DFT results

Within r²SCAN, Pd9Pt6Cu17 [Fm-3m] is found to have an average volume per atom of 13.2 Å^3/atom.
NaInSnO4 [P4122] was studied in HSE, where its average volume per atom equals 13.6 Å^3/atom.
Within r²SCAN+U, cubic Ni6CrO8 [Fm-3m, no. 225] is found to have an average volume per atom of 9.7 Å^3/atom.
Within r²SCAN, CaC2As2 [Pm] is found to have an average volume per atom of 17.8 Å^3/atom.
Within r²SCAN+rVV10, tetragonal Hg3Cd2Te5 [I-4m2, no. 119] is found to have an average volume per atom of 34.7 Å^3/atom.
Within r²SCAN+U, monoclinic CoAlO3 [C2/m, no. 12] is found to have an average volume per atom of 9.3 Å^3/atom.
Within r²SCAN, ScGaO2 [C2/m] is found to have an average volume per atom of 13.0 Å^3/atom.
Within r²SCAN, Mn2NbAl [Fm-3m] is found to have an average volume per atom of 15.0 Å^3/atom.
Within r²SCAN, TiGa2Sn2 [Amm2] is found to have an average volume per atom of 21.5 Å^3/atom.
Within r²SCAN+U, orthorhombic CuSi2O5 [Pmma, no. 51] is found to have an average volume per atom of 12.2 Å^3/atom.
tetragonal MnZrSe3 [I41/amd, no. 141] was studied in r²SCAN+rVV10, where its average volume per atom equals 24.8 Å^3/atom.
Within r²SCAN, Zr3BN5 [P4/ncc] is found to have an average volume per atom of 10.1 Å^3/atom.
triclinic VSF [P-1, no. 2] was studied in r²SCAN+rVV10, where its average volume per atom equals 14.9 Å^3/atom.
Within r²SCAN, tetragonal Ru3Si [P4/mmm, no. 123] is found to have an average volume per atom of 13.0 Å^3/atom.
tetragonal Co3Ni2PdCu4 [P4/mmm, no. 123] was studied in r²SCAN, where its average volume per atom equals 11.4 Å^3/atom.
monoclinic Ba6Hf3TaMoReO18 [Pm, no. 6] was studied in r²SCAN, where its average volume per atom equals 14.1 Å^3/atom.
Within r²SCAN, orthorhombic Y3B [Pmma, no. 51] is found to have an average volume per atom of 25.9 Å^3/atom.
YZn3GaBi4 [P21/c] was studied in r²SCAN+rVV10, where its average volume per atom equals 25.5 Å^3/atom.
Within r²SCAN, tetragonal Ti6CuGa [P4/mmm, no. 123] is found to have an average volume per atom of 16.0 Å^3/atom.
Within r²SCAN+rVV10, orthorhombic MnSnS2 [Pmn21, no. 31] is found to have an average volume per atom of 22.9 Å^3/atom.
Within r²SCAN+rVV10, zincblende manganese telluride is found to have an average volume per atom of 30.9 Å^3/atom. When MnTe (P63/mmc) is measured, the volume is 26.62 Å³/atom (diffraction).
Within r²SCAN+U, monoclinic TiNb2O5 [Cc, no. 9] is found to have an average volume per atom of 11.4 Å^3/atom.
Within r²SCAN+rVV10, MoSiO5 [P21] is found to have an average volume per atom of 12.9 Å^3/atom.
monoclinic NdAlBi2 [Pm, no. 6] was studied in r²SCAN+rVV10, where its average volume per atom equals 29.9 Å^3/atom.
Bi2MnSnS6 [C2/m] was studied in r²SCAN+rVV10, where its average volume per atom equals 23.2 Å^3/atom.
Within r²SCAN+rVV10, orthorhombic YZrIrO6 [Pca21, no. 29] is found to have an average volume per atom of 11.8 Å^3/atom.
triclinic InSnBSe5 [P-1, no. 2] was studied in r²SCAN+rVV10, where its average volume per atom equals 26.5 Å^3/atom.
Within r²SCAN+U, NiCoV2O7 [Cc] is found to have an average volume per atom of 13.4 Å^3/atom.
Within r²SCAN+rVV10, orthorhombic CO (carbon monoxide) [Pnma, no. 62] is found to have an average volume per atom of 20.0 Å^3/atom.
YCuZnAs2 [P3m1] was studied in r²SCAN, where its average volume per atom equals 19.5 Å^3/atom.
Within r²SCAN, SrRuO4 [Pbcm] is found to have an average volume per atom of 12.3 Å^3/atom.
Within r²SCAN+rVV10, monoclinic RhAu3Sb2 [P21/c, no. 14] is found to have an average volume per atom of 19.9 Å^3/atom.